Within LDA, TlPbBr3 (Pm-3m) is found to have a CBM effective mass of 0.58 m_0. Within LDA, AlMg (P2/m) (+0.5% uniaxial strain along [001]) is found to have a N(E) within ~0.2 eV of EF of 0.447 states/eV per atom, a total energy per atom referenced to zero strain of 0.029 meV atom⁻¹ and a uniaxial stress σ (positive in tension) of 0.253 GPa. In5Bi3 (I4/mcm) (+1.5% uniaxial strain along [110]) was studied in r2SCAN, where its N(E) within ~0.4 eV of EF equals 0.477 states/eV per atom, its total energy per atom referenced to zero strain equals 0.383 meV atom⁻¹ and its uniaxial stress σ (positive in tension) equals 0.235 GPa. CdO2Pd (P4/mmm) was studied in MACE-MPA-0 (machine-learned potential), where its isotropic shear modulus μ (Hill approximation) equals 36.69 GPa, its polycrystalline Young's modulus (Hill) equals 101.6 GPa, its C11 equals 301.1 GPa, its C12 equals 172.7 GPa, its C13 equals 74.88 GPa and its C33 equals 176.0 GPa. thallium indium sulfide-III (+2% biaxial strain in the (11-20) plane) was studied in PBEsol, where its atomic volume equals 23.8 Å³ per atom. In experiments on unstrained TlInS2 (P63/mmc), the volume is 23.63 Å³/atom (diffraction). ordered GaTe0.5S0.5 (Fmmm) (at 1.5 GPa) was studied in HSE06, where its theoretical electronic band gap equals 0.16 eV. Within r2SCAN, Al2AsInN2 (P3m1) is found to have a N(E) within ~0.2 eV of EF of 0.098 states/eV per atom. indium trifluoride (Pm-3m) (-1.2% biaxial strain in the (001) plane) was studied in r2SCAN, where its total energy per atom referenced to zero strain equals 5.146 meV atom⁻¹ and its half-trace of the in-plane stress tensor (compression negative) equals -3.360 GPa.